Simulation summary

Cu2InGaTe4 [I-4], +3% uniaxial strain along [001], other dimensions held
functional: GGA-PBEsol
remark: doubtful: the gap is so narrow that the bands may be crossed or inverted
calculated VBM–CBM gap: 0.06 eV
expt.: Cu2InGaTe4 (alloy, I-42d): band gap 1.27 eV (film, optical absorption)

trigonal YGa₄BN₆ [P3m1, #156]
functional: GGA-PBE
calculated VBM–CBM gap: 1.63 eV

hexagonal SrBPF₁₀ [P-62m, #189]
functional: GGA-PBE
calculated VBM–CBM gap: 7.26 eV

tetragonal Sc₂InN₃ [I4/mmm, #139], (001) in-plane biaxial strain of -1.5%
functional: mBJ
calculated VBM–CBM gap: 1.40 eV